{"compound": "monoclinic Pb2GeS4", "space_group": "P21/c", "method": "HSE06@PBE", "calculated widest gap near the Fermi level [eV]": 2.630, "calculated gap between filled and empty levels [eV]": 2.630, "measured": "band gap = 2.29 eV (α, monoclinic)"}
{"compound": "monoclinic ordered Sn0.25Si0.75O2", "space_group": "C2", "system": "point defect v_{O}^{0} (site 4 of 4), 24-atom cell", "method": "HSE06@PBE", "calculated widest gap near the Fermi level [eV]": 5.392, "calculated gap between filled and empty levels [eV]": 5.392}
{"compound": "Cu2ZnSnS2Se2", "space_group": "Fmm2", "system": "neutral S vacancy, 32-atom cell", "method": "r2SCAN+rVV10", "calculated widest gap near the Fermi level [eV]": 0.211, "calculated gap between filled and empty levels [eV]": 0.211}
{"compound": "ZnSiO3", "space_group": "C2/m", "method": "r2SCAN+rVV10", "calculated widest gap near the Fermi level [eV]": 3.262, "calculated gap between filled and empty levels [eV]": 3.262}
{"compound": "Ga6As5Sb", "space_group": "R3", "system": "neutral Ga vacancy (site 3 of 4), 24-atom cell", "method": "AM05", "calculated widest gap near the Fermi level [eV]": 0.252, "calculated gap between filled and empty levels [eV]": 0.000}
{"compound": "monoclinic ordered Sn0.1Si0.4Ge0.5", "space_group": "Cm", "method": "DFT-PBE", "calculated widest gap near the Fermi level [eV]": 0.352, "calculated gap between filled and empty levels [eV]": 0.352}
{"compound": "diamond cubic Si", "space_group": "Fd-3m", "system": "neutral Cu interstitial, 54-atom cell", "method": "DFT-r2SCAN", "calculated widest gap near the Fermi level [eV]": 0.288, "calculated gap between filled and empty levels [eV]": 0.000, "measured": "undoped Si (cubic, Fd-3m): band gap = 1.12 eV (298 K)"}
{"compound": "monoclinic NiPS3", "space_group": "C2/m", "method": "PBE+D3(BJ)", "calculated widest gap near the Fermi level [eV]": 0.453, "calculated gap between filled and empty levels [eV]": 0.453, "measured": "band gap = 1.8 eV (monoclinic layered, single crystal, spectroscopic ellipsometry)"}